DFT results

1. RbLiF₂ (001) surface [C2/c, No. 15], t_film = 7.7 Å: DFT (PBEsol) ionization energy 6.1 eV
2. elemental silicon, substitutional Al, substitution level 1/54: r2SCAN meta-GGA (remark: doubtful) net spin moment of the cell 0.250 μB, largest spin moment on one atom 0.012 μB
3. WMoAl10 [P312], neutral Al vacancy (site 2 of 5), 36-atom cell, from the pure elements: PET-OMAD-S (machine-learned potential) defect formation energy 1.6 eV
4. Zr₂TiNbSi₄ [Pm, No. 6]: DFT (PBE) lattice constant a 5.187 Å, lattice constant b 3.740 Å, lattice constant c 6.803 Å, density 5.481 g/cm³, mean distance to the nearest neighbour 2.551 Å, mean distance from Nb to its 7 nearest neighbours 2.730 Å
5. PdNiGeSi [Pmc21]: PET-OMat-S (machine-learned potential) lowest optical phonon at the zone centre (negative if imaginary) 96.57 cm⁻¹
6. LuReNiAl (110) surface [F4̄3m, No. 216], t_film = 4.4 Å: DFT (PBE) surface energy 1.1 J/m2
7. CrGeTe₂ (100) surface [Pnnm, No. 58], t_film = 6.8 Å: DFT-LDA (remark: doubtful: it includes the strain energy of another functional's geometry) surface energy 0.6 J/m2
8. ZrTiNbN₃ (010) surface [Imm2, No. 44], t_film = 8.9 Å: DFT (PBE) surface energy 1.3 J/m2
9. Cu3Bi2 [P-3m1], sheet, 1 layer: PBEsol+D3 work function 4.5 eV
10. SnSi2O6 [C222]: DFT-LDA lattice constant a 5.182 Å, lattice constant b 9.476 Å, lattice constant c 5.846 Å, density 3.134 g/cm³, mean distance to the nearest neighbour 1.644 Å, mean distance from Si to its 4 nearest neighbours 1.611 Å
11. AlInPAs [I212121]: DFT (PBEsol) volume 24 Å³/atom
12. monoclinic disilver telluride (010) surface, t_film = 6.8 Å: DFT (PBE) calculated band gap 0.8 eV; vs lab value: bulk Ag2Te (P21/c): band gap = 0.02 eV
13. scandium sesquitelluride, As atom occupying a Te lattice site (6-fold site) in a sheet, 8.33% As doping: DFT (PBE) (remark: doubtful: the moment doesn't fit the electron count, so bands are partly filled on this k-mesh) net spin moment of the cell 0.532 μB, largest spin moment on one atom 0.106 μB
14. wurtzite cadmium(II) telluride, neutral Te vacancy, simulation box of 36 atoms: r2SCAN meta-GGA calculated widest gap near the Fermi level 1.280 eV, calculated gap between filled and empty levels 1.280 eV; vs lab value: CdTe (P63mc): band gap = 1.47 eV (film, UV-Vis absorption)
15. MgCdTe₂ (112̄0) surface [R3m, No. 160], t_film = 4.6 Å: HSE06@PBE ionization energy 6.1 eV
16. diamond-cubic Ge [Fd-3m], B substituting for Ge, 1 in 32: DFT (PBEsol) substitution energy 0.8 eV
17. MgCdS₂ [R3̄m, No. 166], neutral O at an interstitial site, 28-atom simulation cell, with respect to the elemental phases: MACE-MPA-0 (machine-learned potential) defect formation energy -1.0 eV
18. In2AlGaO6 [R3]: DFT (PBEsol) (remark: doubtful) hole mass (harmonic mean over directions) 1.937 m_e
19. Zn₃Ag [Imm2, No. 44]: PBE+D3(BJ) (remark: doubtful: it includes the strain energy of another functional's geometry) energy of mixing from Zn and Ag in the P63/mmc structure -44.59 meV/atom
20. Zr3C2 [R-3c]: PET-OMAD-S (machine-learned potential) energy of formation -0.7 eV/atom
21. Ni3AgZn4 [Cmmm]: DFT (PBEsol) volume 12 Å³/atom
22. Sc₃AlInN₅ [Cm, No. 8], neutral N vacancy (site 3 of 5), simulation box of 30 atoms: DFT (PBE) mean outward shift of the defect site's first shell of neighbours 0.070 Å, largest shift of a host atom 0.292 Å
23. InAl3O6 [R3], Hg substituting for Al (site 2 of 3), 1 in 12: DFT (PBE) lattice constant a 5.062 Å, lattice constant c 13.76 Å, mean distance from the doped site to its 6 nearest neighbours 2.279 Å, change in volume per atom 4.572 %
24. GeSb₂Se₂Te₂ [R3m, No. 160]: HSE06 hybrid DFT calculated smallest direct gap 0.490 eV